{"compound": "CO2", "space_group": "Pbcn", "system": "at 1.5 GPa", "experiment": "CO2 (Pa-3) at ambient pressure: volume = 14.82 Å³/atom (150 K, diffraction)", "method": "rVV10", "atomic volume [Å3/atom]": 12.7}
{"compound": "AlGa6N2As5", "space_group": "Cm", "system": "-2.4% uniaxial strain along [010]", "method": "PET-OMAD-S (machine-learned potential)", "atomic volume [Å3/atom]": 18.6}
{"compound": "GaCuSr2O3S", "space_group": "P4/nmm", "method": "HSE06", "atomic volume [Å3/atom]": 14.8}
{"compound": "COS", "space_group": "R3m", "system": "at 1 GPa", "method": "PET-OMat-S+D3(BJ) (machine-learned potential)", "atomic volume [Å3/atom]": 19.1}
{"compound": "Co4EuP3", "space_group": "P4/mmm", "method": "r²SCAN", "atomic volume [Å3/atom]": 13.7}
{"compound": "CaS2C2O6F6", "space_group": "R-3", "system": "-1.2% biaxial strain in the (0001) plane", "method": "PET-OMat-S+D3(BJ) (machine-learned potential)", "atomic volume [Å3/atom]": 15.1}
{"compound": "GeSi7", "space_group": "R-3m", "method": "PET-OMat-S (machine-learned potential)", "atomic volume [Å3/atom]": 20.8}
{"compound": "ZnSn5Se3Te3", "space_group": "P3m1", "method": "r²SCAN", "atomic volume [Å3/atom]": 36.3}
{"compound": "Zn2PdMg4", "space_group": "R-3m", "method": "HSE06", "atomic volume [Å3/atom]": 18.8}
{"compound": "SnGa2Pd3Sr3", "space_group": "Imm2", "method": "SevenNet-l3i5 (machine-learned potential)", "atomic volume [Å3/atom]": 23.7}
{"compound": "ScY5Sb6", "space_group": "C2/m", "system": "-0.75% biaxial strain in the (001) plane", "method": "PBEsol", "atomic volume [Å3/atom]": 27.8}
{"compound": "CoLaGe3", "space_group": "I4mm", "experiment": "volume = 18.67 Å³/atom (diffraction)", "method": "HISS", "atomic volume [Å3/atom]": 18.1}
{"compound": "TaPd", "space_group": "Pm-3m", "method": "PBEsol", "atomic volume [Å3/atom]": 16.3}
{"compound": "Al3As2Sb", "space_group": "Immm", "method": "r²SCAN", "atomic volume [Å3/atom]": 20.0}
{"compound": "IrCoLa", "space_group": "Imma", "system": "at 10 GPa", "method": "LDA", "atomic volume [Å3/atom]": 15.8}
{"compound": "Mg5MnZrHf5", "space_group": "Imm2", "method": "PBEsol", "atomic volume [Å3/atom]": 20.1}